Calculated properties

| Formula | Symmetry | Case | Method | Ionization potential [eV] | experimental value |
|---|---|---|---|---|---|
| zinc-blende GaP | F-43m | (110) surface, 3.8 Å film | DFT-LDA | 5.72 | ionisation energy = 6.01 eV ((110) face) |